DFT results

Calculations on double perovskite Ba2LuSbO6 with r²SCAN (remark: without LO-TO splitting) yield a maximum zone-center phonon frequency (no LO-TO splitting) of 757 cm-1. With SevenNet-l3i5 (machine-learned potential), we obtain for FeNi2HgN [P4/mmm, tetragonal] (with the lattice vectors of FeNi2ZnN) (remark: without LO-TO splitting) a maximum zone-center phonon frequency (no LO-TO splitting) of 606 cm-1. Calculations on NbNi2 [Cmcm] (+1.6% biaxial strain in the (001) plane, other dimensions held) with HSE (remark: doubtful; without LO-TO splitting) yield a maximum zone-center phonon frequency (no LO-TO splitting) of 239 cm-1. With GGA-PBEsol, we obtain for ScGe2 [Cmcm, orthorhombic] (+2% isotropic strain within the (001) plane) (remark: without LO-TO splitting) a maximum zone-center phonon frequency (no LO-TO splitting) of 267 cm-1. Calculations on Cs3AgTe [P63/m] (-1.5% uniaxial strain along [0001], other dimensions held) with HSE (remark: without LO-TO splitting) yield a maximum zone-center phonon frequency (no LO-TO splitting) of 146 cm-1. Calculations on SrTiO3 [P2_1/m, monoclinic] (-3% strain applied along the [001] axis) with r²SCAN (remark: without LO-TO splitting) yield a maximum zone-center phonon frequency (no LO-TO splitting) of 839 cm-1. Experimentally, unstrained SrTiO3 (cubic perovskite, Pm-3m) has a highest zone-centre phonon of 546 cm⁻¹ (earlier experimental reports). With HSE, we obtain for SrMgCd2Zn2 [P-3m1, trigonal] (remark: without LO-TO splitting) a maximum zone-center phonon frequency (no LO-TO splitting) of 181 cm-1. Calculations on WNb2Rh3 [P4/mmm] with HSE (remark: without LO-TO splitting) yield a maximum zone-center phonon frequency (no LO-TO splitting) of 225 cm-1. Calculations on HfNi4 [I4/m, tetragonal] with GGA-PBEsol (remark: without LO-TO splitting) yield a maximum zone-center phonon frequency (no LO-TO splitting) of 253 cm-1. With HSE, we obtain for Cu2ZnGeS3Te [Cm] (+3% shear strain between [001] and [010]) (remark: without LO-TO splitting) a maximum zone-center phonon frequency (no LO-TO splitting) of 369 cm-1. With r²SCAN, we obtain for CaCo2SiSb [I4mm] (+1.2% biaxial strain in the (001) plane) (remark: without LO-TO splitting) a maximum zone-center phonon frequency (no LO-TO splitting) of 377 cm-1. With HSE, we obtain for Pb3SrNb2O9 [P-3m1, trigonal] (remark: without LO-TO splitting) a maximum zone-center phonon frequency (no LO-TO splitting) of 879 cm-1. With HSE, we obtain for Pd2AgSn2 [P-3m1, trigonal] (remark: without LO-TO splitting) a maximum zone-center phonon frequency (no LO-TO splitting) of 202 cm-1. With PET-MAD-S 1.6 (machine-learned potential), we obtain for NbPt2 [Immm, orthorhombic] (-1.6% isotropic strain within the (001) plane) (remark: without LO-TO splitting) a maximum zone-center phonon frequency (no LO-TO splitting) of 204 cm-1. Calculations on Sc2RuIn [P4/mmm, tetragonal] (at 1.5 GPa) with r²SCAN (remark: without LO-TO splitting) yield a maximum zone-center phonon frequency (no LO-TO splitting) of 303 cm-1. With GGA-PBEsol, we obtain for InGa5PBi5 [P3m1, trigonal] (remark: without LO-TO splitting) a maximum zone-center phonon frequency (no LO-TO splitting) of 317 cm-1. With LDA, we obtain for KLiRbIrH6 [F-43m] (remark: without LO-TO splitting) a maximum zone-center phonon frequency (no LO-TO splitting) of 2257 cm-1. With optB88-vdW, we obtain for BaO2 [Immm, orthorhombic] (remark: without LO-TO splitting) a maximum zone-center phonon frequency (no LO-TO splitting) of 799 cm-1. Measurements on BaO2 (I4/mmm) find a highest zone-centre phonon of 843 cm⁻¹ (powder, Raman). With GGA-PBEsol, we obtain for Ga3BP4 [Pmm2, orthorhombic] (remark: without LO-TO splitting) a maximum zone-center phonon frequency (no LO-TO splitting) of 657 cm-1. Calculations on SrHfPtAs2 [I-4m2] with r²SCAN (remark: without LO-TO splitting) yield a maximum zone-center phonon frequency (no LO-TO splitting) of 212 cm-1. With rVV10, we obtain for Tl2Ga2S3Te [P3m1, trigonal] (at 1 GPa) (remark: without LO-TO splitting) a maximum zone-center phonon frequency (no LO-TO splitting) of 258 cm-1. With GGA-PBEsol, we obtain for RhCu2In [P4/mmm] (remark: without LO-TO splitting) a maximum zone-center phonon frequency (no LO-TO splitting) of 230 cm-1. Calculations on V2B3 [Cmcm] (+1% biaxial strain in the (001) plane) with GGA-PBEsol (remark: without LO-TO splitting) yield a maximum zone-center phonon frequency (no LO-TO splitting) of 938 cm-1. With PET-OMAD-S (machine-learned potential), we obtain for LaCo2Ge2 [I4/mmm, tetragonal] (remark: without LO-TO splitting) a maximum zone-center phonon frequency (no LO-TO splitting) of 290 cm-1. Calculations on Sc2AsTe [R-3m, rhombohedral] with PET-MAD-S 1.6 (machine-learned potential) (remark: without LO-TO splitting) yield a maximum zone-center phonon frequency (no LO-TO splitting) of 246 cm-1. Calculations on Zr2Fe2Al [Immm, orthorhombic] with r²SCAN (remark: without LO-TO splitting) yield a maximum zone-center phonon frequency (no LO-TO splitting) of 338 cm-1. With r2SCAN+D4, we obtain for Rb3TeO3F3 [R3, rhombohedral] (remark: without LO-TO splitting) a maximum zone-center phonon frequency (no LO-TO splitting) of 781 cm-1. With LDA, we obtain for Pb5Si2C [P3m1, trigonal] (remark: without LO-TO splitting) a maximum zone-center phonon frequency (no LO-TO splitting) of 862 cm-1. Calculations on TiNbGa2As2 [P4mm] (on the lattice of TiNbSi2As2) with r²SCAN (remark: without LO-TO splitting) yield a maximum zone-center phonon frequency (no LO-TO splitting) of 303 cm-1. With GGA-PBEsol, we obtain for SrPdBr6 [R-3] (remark: without LO-TO splitting) a maximum zone-center phonon frequency (no LO-TO splitting) of 248 cm-1. Calculations on GaAl4P5 [I-4m2, tetragonal] with r²SCAN (remark: without LO-TO splitting) yield a maximum zone-center phonon frequency (no LO-TO splitting) of 485 cm-1. Calculations on Mn2N [P6_3/mmc, hexagonal] (+2.4% isotropic strain within the (0001) plane) with HSE12s (remark: without LO-TO splitting) yield a maximum zone-center phonon frequency (no LO-TO splitting) of 630 cm-1.